DFT results

We ran r²SCAN on TaV$_{3}$Pd$_{4}$ (space group P$\bar{1}$, no. 2) and found that its D$_{calc}$ is 10.66 g cm⁻³, its mean NN distance is 2.573 Å, its lattice constant a is 6.204 Å, its cell length b is 6.299 Å and its unit-cell edge length c is 6.825 Å.
We ran HSE06 on wurtzite indium(III) phosphide (space group P6$_{3}$mc, no. 186) and found that its theoretical band gap E$_{g}$ is 1.47 eV. Measurements on InP (P63mc) find a band gap of 1.42 eV (nanostructure, 300 K, photoluminescence).
When NiPtBi$_{3}$ (space group P2$_{1}$/m, no. 11) (uniaxial [001] strain of +0.75%) is calculated with r²SCAN, the D(E) averaged from about 0.2 eV below to about 0.2 eV above E$_{F}$ is 0.473 states/eV per atom.
When ordered Sn$_{0.5}$Ge$_{0.5}$InP$_{2}$ (space group Fmm2, no. 42) is calculated with PET-OMAD-S (machine-learned potential), the bulk modulus B$_{0}$ is 52 GPa.
We ran r²SCAN on YScTe$_{4}$ (space group C2, no. 5) and found that its D$_{calc}$ is 6.088 g cm⁻³ and its mean NN distance is 2.971 Å.
We ran r²SCAN on Ni$_{5}$CuSb$_{2}$ (space group R$\bar{3}$m, no. 166) and found that its D(E) averaged from about 0.2 eV below to about 0.2 eV above E$_{F}$ is 0.541 states/eV per atom.
We ran r²SCAN on IrRu7 (space group Fm-3m) (on the lattice of IrCo7) and found that its D(E) averaged from about 0.2 eV below to about 0.2 eV above E$_{F}$ is 0.733 states/eV per atom.
We ran PET-OMat-S (machine-learned potential) on In4BNAs4 (space group R3m) and found that its Voigt–Reuss–Hill shear modulus is 25.81 GPa, its aggregate Young's modulus Y (VRH) is 67.91 GPa, its c$_{11}$ is 87.16 GPa, its c$_{12}$ is 42.65 GPa, its c$_{13}$ is 41.04 GPa and its c$_{33}$ is 138.0 GPa.
We ran r²SCAN on Au$_{3}$PS$_{4}$ (space group P$\bar{4}$3m, no. 215) and found that its atomic volume is 21.1 A^3/atom.
When Ru$_{2}$MoNiAl$_{4}$ (space group P4mm, no. 99) is calculated with HSE06, the D(E) averaged from about 0.2 eV below to about 0.2 eV above E$_{F}$ is 0.370 states/eV per atom.
We ran r²SCAN on Sc5AlGaN7 (space group R3m) (-1.5% biaxial strain in the (0001) plane) and found that its strain component in the direction normal to (0001) is 0.587 %.
When Ge$_{2}$S$_{3}$H$_{2}$ (space group R$\bar{3}$, no. 148) (+1.5% (0001) biaxial strain, out-of-plane dimension fixed) is calculated with r²SCAN+D3(BJ), the strain energy E$_{s}$ is 0.526 meV atom⁻¹ and the mean in-plane stress (negative in compression) is 0.396 GPa.